WTi2ReS8 [P3m1] was studied in PBE+D3(BJ), where its net magnetic moment equals 0.04 μB/atom.
LiCo2VO6 [C2/m] was studied in r²SCAN, where its net magnetic moment equals 0.00 μB/atom.
In experiments on TiCo2Al (Heusler), the saturation moment per atom is 0.185 μB. TiCo2Al [P4/mmm] was studied in GGA-PBE, where its net magnetic moment equals 0.25 μB/atom.
MoIn4 [Immm] (at 2 GPa) was studied in GGA-PBEsol, where its net magnetic moment equals 0.20 μB/atom.
Within PBE+U, a sheet of FeGaO2I2 is found to have a net magnetic moment of 0.00 μB/atom.
Experiment gives unstrained FeCoPdNi (alloy, Fm-3m) a saturation moment per atom of 1.453 μB (50 K, isothermal magnetization). Within BLYP, FeCoPdNi [Pmmm] (uniaxial ε_[010] = +3%, ε_⊥ = 0) is found to have a net magnetic moment of 1.39 μB/atom.
CaLa2FeO6 [R-3] was studied in LDA, where its net magnetic moment equals 0.20 μB/atom.
Within r2SCAN+rVV10, VSnTe4 [P-3m1] is found to have a net magnetic moment of 0.27 μB/atom.
RuBiO3 [Pm-3m] was studied in GGA-PBEsol, where its net magnetic moment equals 0.17 μB/atom.
Within r²SCAN, Cs2Rb2Mn2O5 [C2/c] is found to have a net magnetic moment of 0.73 μB/atom.
Mn2NiZnAl4 [Pmmm] was studied in WC, where its net magnetic moment equals 0.56 μB/atom.
Within GGA-PBEsol, MnHg2Ga2 [Fmmm] (in the MnHg2Sn2 lattice) is found to have a net magnetic moment of 0.27 μB/atom.